Crystal	Space group	Case	Theory	Result	lab value
ordered In0.5Ga0.375Al0.125N	P3m1	-	DFT (r2SCAN)	lattice constant a 3.352 Å; lattice constant c 21.98 Å	-
ZrTiSe4	P2/m	-	PBE+D3(BJ)	lattice constant a 5.930 Å; lattice constant b 3.613 Å; lattice constant c 6.265 Å; density 5.629 g/cm³; mean distance to the nearest neighbour 2.585 Å; β of the conventional cell 90.07 °	-
Co2PdNiGe4	Pm	-	DFT (PBEsol)	lattice constant a 5.377 Å; lattice constant b 3.377 Å; lattice constant c 5.978 Å; β of the conventional cell 90.49 °	-
Ga3PAs2	P3m1	-	DFT (PBEsol)	lattice constant a 3.949 Å; lattice constant c 9.673 Å; density 4.956 g/cm³; mean distance to the nearest neighbour 2.400 Å; shortest distance between two atoms 2.356 Å	-
Si6GeCSn4	Pm	Al replacing Si (site 2 of 6), 8.33% Al	DFT (r2SCAN)	lattice constant a 5.735 Å; lattice constant b 3.834 Å; lattice constant c 12.27 Å; mean distance from the doped site to its 4 nearest neighbours 2.452 Å; change in volume per atom 0.942 %	-
ordered Ge0.125Si0.875	R3m	under +1% of biaxial strain in the (0001) plane ({111} on the underlying cubic axes)	DFT (LDA)	lattice constant a 3.884 Å; lattice constant c 37.44 Å	-
MoP (molybdenum monophosphide)	P3m1	Cl replacing P, 1 in 18	DFT (r2SCAN)	lattice constant a 3.239 Å; lattice constant c 3.188 Å; mean distance from the doped site to its 6 nearest neighbours 2.503 Å; change in volume per atom 0.376 %	-
SnSSe	P3m1	In replacing Sn (site 5 of 5), 6.67% In	r2SCAN+D3(BJ)	lattice constant a 3.735 Å; lattice constant c 30.51 Å; mean distance from the doped site to its 6 nearest neighbours 2.726 Å; change in volume per atom -0.079 %	-
Ni3Fe	P4/mmm	under +2.4% of biaxial strain in the (001) plane	DFT (PBEsol)	lattice constant a 3.570 Å; lattice constant c 3.392 Å	-
TiTaNbC3	P3m1	-	DFT (PBE)	lattice constant a 3.139 Å; lattice constant c 7.668 Å	-
ordered In0.25Ga0.75Te0.25Se0.75	P3m1	under -2.4% of biaxial strain in the (0001) plane (on the ordered crystal's own axes)	PBE+D3(BJ)	lattice constant a 3.823 Å; lattice constant c 16.50 Å	-
TaNbN	P31m	O replacing N (site 1 of 2), 1 in 9	DFT (r2SCAN)	lattice constant a 5.297 Å; lattice constant c 4.972 Å; mean distance from the doped site to its 6 nearest neighbours 2.199 Å; change in volume per atom 0.179 %	-
geikielite (magnesium titanium trioxide)	-	-	DFT (PBEsol)	lattice constant a 5.050 Å; lattice constant c 13.85 Å; density 3.913 g/cm³; mean distance to the nearest neighbour 1.901 Å; shortest distance between two atoms 1.865 Å	a = 5.054, c = 13.905 Å (geikielite, powder, 298 K, after cooling from 890 C, X-ray diffraction), density 3.91 g/cm³ (298 K)
α-gallium sesquioxide	R-3c	Y replacing Ga, 1 in 16	DFT (PBEsol)	lattice constant a 5.058 Å; lattice constant c 13.55 Å; mean distance from the doped site to its 6 nearest neighbours 2.208 Å; change in volume per atom 2.777 %	-
ordered In0.5Ga0.5N	Pmn21	-	DFT (LDA)	lattice constant a 3.314 Å; lattice constant b 5.832 Å; lattice constant c 5.366 Å; density 6.807 g/cm³; mean distance to the nearest neighbour 1.974 Å; mean distance from Ga to its 4 nearest neighbours 1.960 Å	-
kochkarite (PbBi4Te7)	-	-	PBE+D3(BJ)	lattice constant a 4.412 Å; lattice constant c 23.78 Å	a = 4.423, c = 23.879 Å (powder, X-ray diffraction)
PdCd3	-	(111) film, about 7 Å thick	DFT (PBEsol)	lattice constant a 5.892 Å; mean distance to the nearest neighbour 2.855 Å; height between the outermost atoms 5.098 Å	-
ordered Mg0.8Zn0.2O	C2/m	Li replacing Mg (site 1 of 2), 12.5% Li	DFT (PBEsol)	lattice constant a 9.882 Å; lattice constant b 2.972 Å; lattice constant c 7.291 Å; mean distance from the doped site to its 6 nearest neighbours 2.151 Å; change in volume per atom -1.027 %	-
4H-stannic sulfide	P63mc	-	PBE+D3(BJ)	lattice constant a 3.663 Å; lattice constant c 11.62 Å	a = 3.65, c = 11.8 Å (berndtite-4H)
MnCrGa2	Fm-3m	-	DFT (LDA)	lattice constant a 5.837 Å; density 8.227 g/cm³; mean distance to the nearest neighbour 2.528 Å; shortest distance between two atoms 2.528 Å	-
InGa3Al2P6	P3m1	Si replacing Ga (site 2 of 3), 11.1% Si	DFT (PBE)	lattice constant a 3.935 Å; lattice constant c 19.40 Å; mean distance from the doped site to its 4 nearest neighbours 2.308 Å; change in volume per atom -0.238 %	-
ordered In0.5Al0.5P0.5As0.5	R3m	-	DFT (PBEsol)	lattice constant a 4.073 Å; lattice constant c 20.08 Å; density 4.277 g/cm³; mean distance to the nearest neighbour 2.472 Å; shortest distance between two atoms 2.446 Å	-
Ag (metallic silver)	C2/m	-	DFT (r2SCAN)	lattice constant a 5.039 Å; lattice constant b 2.909 Å; lattice constant c 7.296 Å	-
Co3Pt2Ni3	P4mm	Zn replacing Co (next to 4 Co, 4 Ni and 4 Pt), 8.33% Zn	DFT (r2SCAN)	lattice constant a 3.632 Å; lattice constant c 7.316 Å; mean distance from the doped site to its 12 nearest neighbours 2.607 Å; change in volume per atom 0.556 %	-